[r²SCAN] Cr (space group #229) (remark: doubtful): elastic stiffness coefficient c44 = 113.0 GPa, polycrystalline Poisson's ratio ν (Hill average) = 0.283, longitudinal wave velocity of the polycrystalline aggregate = 7.837 km s⁻¹, S-wave velocity of the polycrystalline material = 4.311 km s⁻¹, θ_D^el = 637.0 K; vs measured: C44 = 99 GPa (bcc, 298 K), Poisson's ratio = 0.21 (polycrystal, 295 K), longitudinal speed of sound = 6.608 km/s (polycrystal, 293 K), transverse speed of sound = 4.005 km/s (polycrystal, 293 K), Debye temperature = 610 K
[MACE-MPA-0+D3(BJ) (machine-learned potential)] YScAl2O6 (space group #164): elastic stiffness coefficient c44 = 140.4 GPa, polycrystalline Poisson's ratio ν (Hill average) = 0.290, longitudinal wave velocity of the polycrystalline aggregate = 8.396 km s⁻¹, S-wave velocity of the polycrystalline material = 4.565 km s⁻¹, θ_D^el = 679.7 K
[MACE-MPA-0 (machine-learned potential)] Sr2InTaO6 (space group #123): elastic stiffness coefficient c44 = 54.00 GPa, polycrystalline Poisson's ratio ν (Hill average) = 0.285, longitudinal wave velocity of the polycrystalline aggregate = 6.089 km s⁻¹, S-wave velocity of the polycrystalline material = 3.339 km s⁻¹, θ_D^el = 457.6 K
[TPSS] face-centered cubic Au: elastic stiffness coefficient c44 = 40.73 GPa, polycrystalline Poisson's ratio ν (Hill average) = 0.428, longitudinal wave velocity of the polycrystalline aggregate = 3.371 km s⁻¹, S-wave velocity of the polycrystalline material = 1.196 km s⁻¹, θ_D^el = 156.0 K; vs measured: C44 = 41.5 GPa (single crystal), Poisson's ratio = 0.44 (polycrystal, 295 K), longitudinal speed of sound = 3240 m/s (293 K, hard drawn), transverse speed of sound = 1200 m/s (293 K, hard drawn), Debye temperature = 170 K (approximate)
[SevenNet-0 (machine-learned potential)] Hf2MoN3 (space group P-3m1): elastic stiffness coefficient c44 = 71.95 GPa, polycrystalline Poisson's ratio ν (Hill average) = 0.435, longitudinal wave velocity of the polycrystalline aggregate = 5.109 km s⁻¹, S-wave velocity of the polycrystalline material = 1.729 km s⁻¹, θ_D^el = 261.6 K
[PET-OMAD-S+D3(BJ) (machine-learned potential)] YSc2N3 (space group #164): elastic stiffness coefficient c44 = 163.2 GPa, polycrystalline Poisson's ratio ν (Hill average) = 0.188, longitudinal wave velocity of the polycrystalline aggregate = 8.877 km s⁻¹, S-wave velocity of the polycrystalline material = 5.502 km s⁻¹, θ_D^el = 791.7 K
[GGA-PBE] Al3NP2 (space group P3m1): elastic stiffness coefficient c44 = 44.02 GPa, polycrystalline Poisson's ratio ν (Hill average) = 0.290, empirical Vickers hardness estimate = 7.187 GPa, longitudinal wave velocity of the polycrystalline aggregate = 7.996 km s⁻¹, S-wave velocity of the polycrystalline material = 4.348 km s⁻¹, θ_D^el = 559.0 K
[r²SCAN] Mo3InS3 (space group #176): elastic stiffness coefficient c44 = 15.42 GPa, polycrystalline Poisson's ratio ν (Hill average) = 0.289, longitudinal wave velocity of the polycrystalline aggregate = 3.442 km s⁻¹, S-wave velocity of the polycrystalline material = 1.874 km s⁻¹, θ_D^el = 226.2 K
[SevenNet-0 (machine-learned potential)] ordered Hg0.25Zn0.75S0.875Se0.125 (space group #156): elastic stiffness coefficient c44 = 20.01 GPa
[GGA-PBE] fcc Pd: elastic stiffness coefficient c44 = 73.41 GPa, polycrystalline Poisson's ratio ν (Hill average) = 0.366, longitudinal wave velocity of the polycrystalline aggregate = 4.498 km s⁻¹, S-wave velocity of the polycrystalline material = 2.067 km s⁻¹, θ_D^el = 278.1 K; vs measured: C44 = 71.7 GPa (fcc, 298 K), Poisson's ratio = 0.39 (296 K, annealed), longitudinal speed of sound = 4540 m/s (fcc, 293 K), transverse speed of sound = 1900 m/s (fcc), Debye temperature = 275 K
[MACE-MPA-0 (machine-learned potential)] Sn6S5Se (space group #164): elastic stiffness coefficient c44 = 33.25 GPa, polycrystalline Poisson's ratio ν (Hill average) = 0.336, longitudinal wave velocity of the polycrystalline aggregate = 4.010 km s⁻¹, S-wave velocity of the polycrystalline material = 1.994 km s⁻¹, θ_D^el = 226.1 K
[AM05] InGaAlSb3 (space group #156) (remark: doubtful): elastic stiffness coefficient c44 = 23.66 GPa, polycrystalline Poisson's ratio ν (Hill average) = 0.271, empirical Vickers hardness estimate = 3.828 GPa, longitudinal wave velocity of the polycrystalline aggregate = 3.977 km s⁻¹, S-wave velocity of the polycrystalline material = 2.228 km s⁻¹, θ_D^el = 234.4 K
[PET-OMat-S (machine-learned potential)] Cr3PO7 (space group #160): elastic stiffness coefficient c44 = 48.23 GPa
[SevenNet-l3i5 (machine-learned potential)] Fe3Co10Pt (space group P3m1): elastic stiffness coefficient c44 = 103.3 GPa
[r²SCAN] TaNiSi (space group #216): elastic stiffness coefficient c44 = 85.04 GPa, polycrystalline Poisson's ratio ν (Hill average) = 0.321, longitudinal wave velocity of the polycrystalline aggregate = 5.586 km s⁻¹, S-wave velocity of the polycrystalline material = 2.865 km s⁻¹, θ_D^el = 388.6 K
[PET-OMat-S (machine-learned potential)] Cu2GaAl2 (space group #156): elastic stiffness coefficient c44 = 24.80 GPa